First-principles data

We ran WC on tetragonal HfSiN2 (P4/mmm) and found that its theoretical electronic band gap is 0.0 eV.

When trigonal ordered In0.5Ga0.5P (P3m1) (under biaxial strain of -1.5% in the (0001) plane) is calculated with GW (G0W0 from PBE), the theoretical electronic band gap is 1.6 eV. When unstrained In0.5Ga0.5P (alloy) is measured, the band gap is 1.99 eV (13 K, direct).

We ran PBE0 on 15R-ZnS and found that its theoretical electronic band gap is 4.2 eV. As measured, ZnS (zincblende, F-43m) has a band gap of 3.7 eV (300 K).

When tetragonal YLuAl2O6 (I-42m) is calculated with PBE0@PBE, the theoretical electronic band gap is 6.4 eV.

We ran DFT (r2SCAN) on alpha-MoSi2 and found that its theoretical electronic band gap is 0.0 eV.

When tetragonal NaBiS2 (I4_1/amd) is calculated with DFT-PBE, the theoretical electronic band gap is 0.8 eV. When NaBiS2 (alloy, Fm-3m) is measured, the band gap is 1.4 eV (nanostructure, optical absorption).

We ran DFT-PBEsol on orthorhombic Co3Cu3Sn2 (Amm2) ((001) biaxial strain, ε∥ = -4.5%, ε⊥ = 0) and found that its theoretical electronic band gap is 0.0 eV.

When PtSe2 (P-3m1) (on the lattice of PtS2) is calculated with LDA (VWN), the theoretical electronic band gap is 0.0 eV. When PtSe2 (1T, P-3m1) is measured, the band gap is 0.62 eV (film, bilayer, scanning tunneling spectroscopy).

We ran RPBE on hexagonal NaSnP (P6_3mc) and found that its theoretical electronic band gap is 0.6 eV. As measured, NaSnP (P63mc) has a band gap of 0.95 eV (powder, diffuse reflectance).

We ran GW (G0W0 from PBE) on cubic SrTiO3 (starting from the Pm-3m structure) and found that its theoretical electronic band gap is 3.4 eV. Experiment gives SrTiO3 (Pm-3m) a band gap of 3.2 eV (powder, photoelectrochemical photocurrent spectrum).

When tetragonal PbTiO3 (P4mm) (+1.6% uniaxial strain along [110]) is calculated with HSEsol, the theoretical electronic band gap is 2.8 eV.

When orthorhombic ordered Cd0.8Zn0.2Te (Imm2) ((001) biaxial strain, ε∥ = -3%, ε⊥ = 0) is calculated with DFT (r2SCAN), the theoretical electronic band gap is 1.4 eV. As measured, Cd0.8Zn0.2Te (alloy, F-43m) has an optical gap of 1.57 eV (300 K, transmission cut-on energy, optical transmission).

When trigonal HfSiC2 (P3m1) is calculated with rSCAN, the theoretical electronic band gap is 1.3 eV.

When Ge4SSe3 (P21) (+2.4% uniaxial strain along [010]) is calculated with HSE06@PBE, the theoretical electronic band gap is 1.4 eV. As measured, GeS0.25Se0.75 (alloy, Pnma) has a band gap of 1.27 eV (nanostructure, diffuse reflectance).

We ran DFT-PBE on orthorhombic PtAg6CuAl8 (Pmmm) and found that its theoretical electronic band gap is 0.0 eV.

When orthorhombic KIn2Cl3 (Immm) is calculated with PBE0, the theoretical electronic band gap is 3.3 eV.